1. rhombohedral Ga7P4Sb3 [R3m, no. 160]: r2SCAN a 4.063 Å, c-axis length 69.85 Å, calculated density 4.875 g/cm3, average nearest-neighbor distance 2.429 Å, minimum first-shell coordination distance d_min of Sb 2.558 Å, longest center-to-vertex distance in the Sb coordination polyhedron 2.657 Å
2. monoclinic W5Mo7 [P2/m, no. 10], -1% biaxial strain in the (001) plane: r2SCAN a 5.418 Å, unit-cell edge length b 4.434 Å, c-axis length 7.813 Å, calculated density 14.08 g/cm3, average nearest-neighbor distance 2.708 Å, minimum first-shell coordination distance d_min of Mo 2.706 Å
3. rhombohedral Na2BaBe2F8 [R-3m, no. 166]: PBEsol electron band mass 0.55 m₀
4. L10 FeNi [P4/mmm, no. 123], +2.4% uniaxial strain along [001]: N12-SX D(E) averaged from about 0.2 eV below to about 0.2 eV above EF 0.361 states/eV per atom, spin polarization near EF -46.68 %, maximum spin magnetic moment on a single atom 2.809 μ_B [experiment: unstrained Fe0.5Ni0.5 (alloy, Fm-3m): ordered moment 2.6 μB (for Fe, neutron diffraction and magnetometry)]
5. Na2TaBiS6 [R-3]: LDA D(E) averaged from about 0.2 eV below to about 0.2 eV above EF 0.642 states/eV per atom
6. monoclinic Ge5H10N2Te2 [C2/c, no. 15], at 6 GPa: r2SCAN+rVV10 electron band mass 0.67 m₀
7. orthorhombic Co5Ni3Ru2 [Amm2, no. 38]: SevenNet-0 (machine-learned potential) average volume per atom 11.4 Å³/atom
8. cubic Be5Fe [F-43m, no. 216], +3% uniaxial strain along [001]: PBEsol calculated density 3.389 g/cm3, average nearest-neighbor distance 2.150 Å, minimum first-shell coordination distance d_min of Be 2.028 Å, longest center-to-vertex distance in the Be coordination polyhedron 2.523 Å, mean strain normal to the load axis -0.556 % [experiment: unstrained Be5Fe (phase not stated): density 3.289 g/cm³ (X-ray density)]
9. Rb2Al2BiAsH2 [Pm], -2.4% uniaxial strain along [010], other dimensions held: HSE06 theoretical Eg^dir 2.042 eV, strain energy 3.389 meV atom⁻¹, uniaxial stress (tension positive) -1.717 GPa
10. GaIn3N2Sb2 [Pm]: r2SCAN+rVV10 average volume per atom 20.9 Å³/atom
11. tetragonal MgZrNi2 [P4/mmm, no. 123], P4/mmm order with 33% unlike pairs: PET-OMat-S (machine-learned potential) average volume per atom 15.7 Å³/atom
12. rhombohedral Mg2ScWO6 [R3, no. 146], R3 order with 75% unlike pairs: r2SCAN theoretical VBM–CBM gap 0.00 eV
13. monoclinic Cu2Al9 [P21/c, no. 14], +6.75% shear strain between [010] and [100]: PET-OMat-S (machine-learned potential) strain energy 6.624 meV atom⁻¹, shearing stress (τ) 1.955 GPa
14. hexagonal ZrMn6Ge6 [P6/mmm, no. 191], spins 120° order: rVV10 average volume per atom 14.6 Å³/atom [experiment: ZrMn6Ge6 (P6/mmm): volume 14.27 Å³/atom (diffraction)]
15. CaYLi2Sn2 [P-3m1]: PET-OMat-S (machine-learned potential) average volume per atom 24.5 Å³/atom
16. triclinic C4H6O2S2 [P-1, no. 2], at 1.5 GPa: PET-MAD-S 1.6+D3(BJ) (machine-learned potential) average volume per atom 9.7 Å³/atom [experiment: C4H6O2S2 (P-1) at ambient pressure: volume 10.92 Å³/atom (153 K, diffraction)]